compound & space group & system & method & remark & result & measured \\
\hline
Pb6ZnSTe6 & R3m, No. 160 & - & PET-OMAD-S (machine-learned potential) & - & lowest optical phonon at the zone centre (negative if imaginary) 21.57 cm⁻¹ & - \\
Hf2Co2Cu & P4/mbm & - & HSE06 & doubtful: it relaxed to a cell whose proportions differ from the given one's by over 8% & theoretical band gap 0.00 eV & - \\
CaScCuS3 & Cmcm, No. 63 & - & MACE-MPA-0 (machine-learned potential) & - & volume 19.1 Å³ per atom & - \\
NpCo2 & Fd-3m, No. 227 & - & PBEsol & - & net moment 0.67 μB per atom & - \\
Ir2BiAsS2 & P2_1, No. 4 & - & PET-OMat-S (machine-learned potential) & - & volume 18.4 Å³ per atom & - \\
C5H5NO & P4_12_12, No. 92 & at 2 gigapascals & HSE06+D3 & - & theoretical band gap 4.30 eV & - \\
LuHfZr2N4 & P2/m, No. 10 & - & SevenNet-l3i5 (machine-learned potential) & - & lowest optical phonon at the zone centre (negative if imaginary) 108.6 cm⁻¹ & - \\
RbNa2MnO4 & I-4 & on the lattice of RbNa2ReO4 & HSE06 & - & mean electron mass 1.86 electron masses & - \\
Ni2Se3 & Cmcm & on the lattice of Pd2Se3 & LDA & - & theoretical smallest direct gap 0.342 eV & - \\
TaTiMoPd & P4mm, No. 99 & - & EAM (force field) & - & volume 16.9 Å³ per atom & - \\
Li4SnSiS6 & P1, No. 1 & +1.5% axial strain in the [100] direction & PBEsol+D3 & - & volume 20.1 Å³ per atom & - \\
velikite (Cu2HgSnS4) & - & at 4 gigapascals & HSE06 & - & theoretical band gap 0.84 eV & Cu2HgSnS4 (I-42m) at ambient pressure: band gap 0.9 eV (powder, diffuse reflectance) \\